Simulation summary

CoMo4Ni2Pt (space group P4/mmm, No. 123) / DFT-PBE / density of states within about 0.2 eV of the Fermi level: 0.753 states/eV per atom / spin polarisation near the Fermi level: 10.00 % / largest spin moment on one atom: 0.895 μB
NiPt (space group R-3m, No. 166) / optB88-vdW / density of states within about 0.2 eV of the Fermi level: 1.524 states/eV per atom / mean Fermi velocity: 3.197 10⁵ m/s / spin polarisation near the Fermi level: -66.60 % / largest spin moment on one atom: 0.772 μB [lab value: Ni0.5Pt0.5 (alloy, Fm-3m): ordered moment 0.28 μB (for Ni, magnetic diffuse neutron scattering)]
Ag6LuY (space group R-3m, No. 166) / DFT-PBEsol / density of states within about 0.2 eV of the Fermi level: 0.553 states/eV per atom
MoReSe4, sheet / DFT (LDA) / density of states within about 0.2 eV of the Fermi level: 0.425 states/eV per atom
titanium dichloride (TiCl2), 2D sheet, using the TiS2 cell parameters / DFT-PBE / density of states within about 0.2 eV of the Fermi level: 0.977 states/eV per atom
CSi5 (space group I-4m2, No. 119), shear strain of +2.25% between the [100] and [001] directions / DFT-r2SCAN / density of states within about 0.2 eV of the Fermi level: 0.039 states/eV per atom
SSeTi2 (space group Imm2, No. 44), (100)-plane biaxial strain: +1.5%, cell clamped out of plane / DFT-PBEsol (remark: doubtful) / density of states within about 0.2 eV of the Fermi level: 0.220 states/eV per atom
NbS4V (space group Cmmm, No. 65), at 2 GPa / DFT (LDA) / density of states within about 0.2 eV of the Fermi level: 0.622 states/eV per atom
KLaNbO6Sn (space group F-43m, No. 216), at 2.5 GPa / AM05 / density of states within about 0.2 eV of the Fermi level: 0.623 states/eV per atom
NbMoSe4 (space group Cm), +0.75% uniaxial strain along [100] / r2SCAN+D3(BJ) / density of states within about 0.2 eV of the Fermi level: 0.540 states/eV per atom / energy relative to the unstrained cell: 0.090 meV/atom / uniaxial stress, positive in tension: 0.340 GPa
CaTiCd4Sb4 (space group P2/m), +2.4% uniaxial strain along [010], other dimensions held / DFT-PBEsol / density of states within about 0.2 eV of the Fermi level: 0.461 states/eV per atom / spin polarisation near the Fermi level: 70.51 % / largest spin moment on one atom: 1.251 μB / energy relative to the unstrained cell: 3.273 meV/atom / uniaxial stress, positive in tension: 1.872 GPa
Al2AsN (space group P3m1, No. 156), using the Ga2NAs cell parameters / DFT-PBEsol / density of states within about 0.2 eV of the Fermi level: 0.115 states/eV per atom
AsSb (space group P4/mmm) / r2SCAN+rVV10 / density of states within about 0.2 eV of the Fermi level: 0.450 states/eV per atom
CdPdSn4Y2 (space group P4/mmm, No. 123) / DFT (LDA) / density of states within about 0.2 eV of the Fermi level: 0.455 states/eV per atom
CHf2N2Ti (space group P3m1, No. 156), (11-20)-plane biaxial strain: +1%, cell clamped out of plane / DFT-PBE / density of states within about 0.2 eV of the Fermi level: 0.312 states/eV per atom / energy relative to the unstrained cell: 3.907 meV/atom / mean in-plane stress, positive in tension: 5.733 GPa
Mo2Re (space group Fmmm, No. 69), (001) in-plane biaxial strain of -1% / DFT-PBEsol / density of states within about 0.2 eV of the Fermi level: 0.866 states/eV per atom / mean Fermi velocity: 6.619 10⁵ m/s / energy relative to the unstrained cell: 4.948 meV/atom / mean in-plane stress, positive in tension: -5.239 GPa
D0a NbNi3, (001) in-plane biaxial strain of -3% / DFT-PBEsol / density of states within about 0.2 eV of the Fermi level: 0.624 states/eV per atom
CuPdPtSn (space group F-43m, No. 216) / DFT-PBE / density of states within about 0.2 eV of the Fermi level: 0.414 states/eV per atom / mean Fermi velocity: 8.467 10⁵ m/s
Fe4Co3Pd (space group P4/mmm), on the lattice of Fe4Co3Ni / revPBE / density of states within about 0.2 eV of the Fermi level: 0.920 states/eV per atom / spin polarisation near the Fermi level: -69.38 % / largest spin moment on one atom: 2.801 μB
CGeSn2 (space group P-4m2, No. 115) / DFT-PBE / density of states within about 0.2 eV of the Fermi level: 0.189 states/eV per atom / mean Fermi velocity: 3.726 10⁵ m/s
Au3InO2 (space group R-3m, No. 166) / PBE+D3(BJ) (remark: doubtful) / density of states within about 0.2 eV of the Fermi level: 0.036 states/eV per atom
Al2Cu (space group C2/m, No. 12) / DFT-PBE / density of states within about 0.2 eV of the Fermi level: 0.306 states/eV per atom
CN2Nb3Ru (space group I4mm, No. 107), at 4 GPa / PW91 / density of states within about 0.2 eV of the Fermi level: 0.563 states/eV per atom
Bi2CuLiS6 (space group R3, No. 146), (0001) in-plane biaxial strain of +2.4% / DFT-PBE / density of states within about 0.2 eV of the Fermi level: 0.828 states/eV per atom / energy relative to the unstrained cell: 4.761 meV/atom / mean in-plane stress, positive in tension: 1.363 GPa
As2LaLiV (space group Pmmm, No. 47), (100) in-plane biaxial strain of +3.6% / DFT (LDA) / density of states within about 0.2 eV of the Fermi level: 0.695 states/eV per atom / spin polarisation near the Fermi level: 30.67 % / largest spin moment on one atom: 1.516 μB / mean in-plane stress, positive in tension: 3.510 GPa
Ba2O6RuTi (space group Amm2, No. 38) / DFT-PBE / density of states within about 0.2 eV of the Fermi level: 0.381 states/eV per atom / spin polarisation near the Fermi level: 17.19 %
Co3NiSi4 (space group R3, No. 146), using the Co3PtSi4 cell parameters / optB88-vdW / density of states within about 0.2 eV of the Fermi level: 0.414 states/eV per atom
Sc3CoC4 (space group Immm), -2% biaxial strain in the (001) plane / DFT-PBE / density of states within about 0.2 eV of the Fermi level: 0.375 states/eV per atom / energy relative to the unstrained cell: 11.99 meV/atom / mean in-plane stress, positive in tension: -8.743 GPa
W2Ag (space group Fmmm), +1.5% uniaxial strain along [100] / PBE+SOC / density of states within about 0.2 eV of the Fermi level: 0.677 states/eV per atom / mean Fermi velocity: 4.837 10⁵ m/s
Fe3AlB (space group Pm-3m) / DFT-PBEsol / density of states within about 0.2 eV of the Fermi level: 0.733 states/eV per atom / spin polarisation near the Fermi level: -67.13 % / largest spin moment on one atom: 1.437 μB
BCCoCu (space group Amm2, No. 38) / DFT (LDA) / density of states within about 0.2 eV of the Fermi level: 0.523 states/eV per atom / mean Fermi velocity: 2.709 10⁵ m/s
Co2Fe2Pt (space group R3m, No. 160) / DFT-r2SCAN / density of states within about 0.2 eV of the Fermi level: 0.798 states/eV per atom / spin polarisation near the Fermi level: -62.73 % / largest spin moment on one atom: 3.026 μB